Computed values

trigonal Al2PAs (P3m1); GGA-PBEsol; volume 21.6 Å³/atom
Ni3PtAl4 (Im-3m); LDA; volume 12.2 Å³/atom
rutile magnesium difluoride; GGA-PBE; volume 11.6 Å³/atom; vs expt.: volume 10.87 Å³/atom (diffraction)
cubic InAl3As4 (P-43m); PET-OMat-S (machine-learned potential); volume 24.9 Å³/atom
α-titanium (P6_3/mmc), +1.5% biaxial strain in the (0001) plane; MEAM (force field); volume 17.7 Å³/atom; vs expt.: unstrained Ti (P63/mmc): volume 17.66 Å³/atom (diffraction)
ScInAlN3 (P3m1), +3% uniaxial strain along [0001]; LDA; volume 10.7 Å³/atom
Ti2WAl5 (P4/mmm); RPBE; volume 16.1 Å³/atom
hexagonal HfWN2 (P-6m2); GGA-PBE; volume 11.1 Å³/atom
MgZnO2 (P4/mmm); MS2; volume 9.5 Å³/atom
TaAs (I41md); PET-OMAD-S (machine-learned potential); volume 17.1 Å³/atom
silver subfluoride (Ag2F) (P-3m1); PW91; volume 15.4 Å³/atom; vs expt.: volume 14.56 Å³/atom (diffraction)
AlB2-type scandium diboride; GGA-PBE; volume 10.1 Å³/atom; vs expt.: volume 10.08 Å³/atom (diffraction)